Simulation summary

formula  symmetry  system  functional  remark  result  lab value
LiSrBi  Pnma  -  DFT-HSE06  -  calculated largest Eg near the Fermi energy 1.074 eV; calculated gap between the highest occupied and lowest unoccupied levels 1.074 eV  -
Li2PbGeSe4  I-42m  neutral Ge-on-Li antisite defect, supercell of 32 atoms  DFT-HSE06  -  calculated largest Eg near the Fermi energy 1.746 eV; calculated gap between the highest occupied and lowest unoccupied levels 0.000 eV  -
La2STe2  Cmc21  substitutional Sb impurity at the Te site (10-fold site), 1 of 12 replaced  RS-DDH  -  calculated largest Eg near the Fermi energy 0.970 eV; calculated gap between the highest occupied and lowest unoccupied levels 0.970 eV; total magnetization of the cell 1 Bohr magnetons; largest single-site spin moment (m_max) 0.436 Bohr magnetons  -
delafossite CuInO2  R-3m  Mo substituting for Cu, 1 in 7  DFT-HSE06  -  calculated largest Eg near the Fermi energy 0.330 eV; calculated gap between the highest occupied and lowest unoccupied levels 0.330 eV; total magnetization of the cell 4.999 Bohr magnetons; largest single-site spin moment (m_max) 3.499 Bohr magnetons  -
WMo2Te6  P-6m2  neutral Mo-on-W antisite defect, supercell of 36 atoms  TASK  -  calculated largest Eg near the Fermi energy 1.063 eV; calculated gap between the highest occupied and lowest unoccupied levels 1.063 eV  -
AgHg2AlTe4  I-42m  In substituting for Hg, 25% In  r²SCAN+D3(BJ)  -  calculated largest Eg near the Fermi energy 0.475 eV; calculated gap between the highest occupied and lowest unoccupied levels 0.000 eV  -
Cu2CdSnTe4  I-42m  -  DFT-HSE06  doubtful  calculated largest Eg near the Fermi energy 0.684 eV  -
HgC4N2H4Br2  C2/m  -  HSE06+D3(BJ)  -  calculated largest Eg near the Fermi energy 3.171 eV; calculated gap between the highest occupied and lowest unoccupied levels 3.171 eV  -
hexagonal YGaO3  P63cm  -  DFT-HSE06  -  calculated largest Eg near the Fermi energy 4.753 eV; calculated gap between the highest occupied and lowest unoccupied levels 4.753 eV  -
Cs2GeCl5Br  I4mm  substitutional I impurity at the Br site, 1 of 4 replaced  DFT-r2SCAN  -  calculated largest Eg near the Fermi energy 2.891 eV; calculated gap between the highest occupied and lowest unoccupied levels 1.860 eV  -
rock-salt BaO  -  substitutional Si impurity at the O site, 1 of 27 replaced  DFT-HSE06  doubtful  calculated largest Eg near the Fermi energy 1.094 eV; calculated gap between the highest occupied and lowest unoccupied levels 1.094 eV  undoped BaO (rocksalt, Fm-3m): band gap 4.0 eV
Ba4Nb2O9  P63/m  substitutional Ta impurity at the Nb site, 1 of 4 replaced  DFT-HSE06  -  calculated largest Eg near the Fermi energy 5.222 eV; calculated gap between the highest occupied and lowest unoccupied levels 5.222 eV  -
RbFeSe2  C2/c  neutral Fe vacancy, supercell of 32 atoms  r²SCAN0  doubtful  calculated largest Eg near the Fermi energy 0.850 eV  -
KAuCdS2  P2/c  -  DFT-PBEsol  -  calculated largest Eg near the Fermi energy 1.935 eV; calculated gap between the highest occupied and lowest unoccupied levels 1.935 eV  -
KYIn2Cl6  R3  neutral In vacancy (site 2 of 2), supercell of 30 atoms  v2-sregTM  doubtful: the moment doesn't fit the electron count, so bands are partly filled on this k-mesh  calculated largest Eg near the Fermi energy 2.285 eV; calculated gap between the highest occupied and lowest unoccupied levels 0.551 eV  -
CdInAlSe4  I-4  P substituting for Se, 1 in 20  DD-RSH-CAM  -  calculated largest Eg near the Fermi energy 2.259 eV; calculated gap between the highest occupied and lowest unoccupied levels 2.259 eV; total magnetization of the cell 1 Bohr magnetons; largest single-site spin moment (m_max) 0.374 Bohr magnetons  -
LaAgMo2O8  I-4  substitutional W impurity at the Mo site (site 1 of 2), with 10% tungsten  DFT-HSE06  -  calculated largest Eg near the Fermi energy 4.315 eV; calculated gap between the highest occupied and lowest unoccupied levels 4.315 eV  -
Zn3Ga2Si3N8  Cmm2  -  DFT-PBEsol  -  calculated largest Eg near the Fermi energy 0.405 eV; calculated gap between the highest occupied and lowest unoccupied levels 0.405 eV  -
sphalerite-type CdTe  -  substitutional Gd impurity at the Cd site, 1 of 16 replaced  DD-RSH-CAM  -  calculated largest Eg near the Fermi energy 1.504 eV; total magnetization of the cell 6 Bohr magnetons; largest single-site spin moment (m_max) 6.997 Bohr magnetons  undoped CdTe (cubic, F-43m): band gap 1.45 eV
Mg2Cd2S3Te  P3m1  substitutional Se impurity at the Te site, 1 of 4 replaced  DFT-PBEsol  -  calculated largest Eg near the Fermi energy 0.411 eV; calculated gap between the highest occupied and lowest unoccupied levels 0.411 eV  -
Ge6STe5  Pm  -  PBE0-1/3  doubtful  calculated largest Eg near the Fermi energy 1.342 eV; calculated gap between the highest occupied and lowest unoccupied levels 1.342 eV  -
KLaIn2Cl6  R3  S substituting for Cl (site 2 of 2), 1 in 18  DFT-HSE06  -  calculated largest Eg near the Fermi energy 2.169 eV; calculated gap between the highest occupied and lowest unoccupied levels 1.055 eV; total magnetization of the cell 1 Bohr magnetons; largest single-site spin moment (m_max) 0.368 Bohr magnetons  -
YAgZrS4  Imma  substitutional Br impurity at the S site (next to 1 Ag, 2 Y and 1 Zr), 1 of 16 replaced  MS-B86bl  -  calculated largest Eg near the Fermi energy 0.901 eV; calculated gap between the highest occupied and lowest unoccupied levels 0.000 eV  -
ZnSiO3  Ibam  substitutional Cu impurity at the Zn site, 1 of 8 replaced  DFT-HSE06  doubtful  calculated largest Eg near the Fermi energy 4.234 eV  -
In3GaAl2P6  Cm  -  DFT-HSE06  -  calculated largest Eg near the Fermi energy 2.123 eV; calculated gap between the highest occupied and lowest unoccupied levels 2.123 eV  -
2H-GaP  -  substitutional Al impurity at the Ga site, 1 of 24 replaced  DFT-PBEsol  -  calculated largest Eg near the Fermi energy 1.321 eV; calculated gap between the highest occupied and lowest unoccupied levels 1.321 eV  GaP (P63mc): band gap 2.19 eV (nanostructure, film, 10 K, photoluminescence excitation)
Ruddlesden-Popper Ba2SnO4  I4/mmm  substitutional Rb impurity at the Ba site, 1 of 10 replaced  DFT-r2SCAN  -  calculated largest Eg near the Fermi energy 3.390 eV; calculated gap between the highest occupied and lowest unoccupied levels 0.000 eV  -
perovskite CuSeO3  Pnma  substitutional Te impurity at the Se site, with 25% tellurium  DFT-r2SCAN  -  calculated largest Eg near the Fermi energy 2.185 eV; calculated gap between the highest occupied and lowest unoccupied levels 0.948 eV  undoped CuSeO3 (phase not stated): band gap 3.9 eV
thortveitite-type Y2Si2O7  -  substitutional Sc impurity at the Y site, with 10% scandium  vdW-DF3-opt2  -  calculated largest Eg near the Fermi energy 4.724 eV; calculated gap between the highest occupied and lowest unoccupied levels 4.724 eV  -
InGa2Al5As8  Cm  -  optB88-vdW  -  calculated largest Eg near the Fermi energy 0.852 eV; calculated gap between the highest occupied and lowest unoccupied levels 0.852 eV  -
BeZnGe2As4  I-4  substitutional In impurity at the Ge site (site 1 of 2), with 25% indium  PBEsol+SOC  -  calculated largest Eg near the Fermi energy 0.223 eV; calculated gap between the highest occupied and lowest unoccupied levels 0.000 eV  -
YFe2O4  P2/m  Co substituting for Fe, 1 in 8  DFT-HSE06  doubtful: the cells may differ in a second way, such as a distortion that only some of them made, so their differences needn't come from the stated change  calculated largest Eg near the Fermi energy 1.394 eV; calculated gap between the highest occupied and lowest unoccupied levels 1.394 eV; largest single-site spin moment (m_max) 4.042 Bohr magnetons  -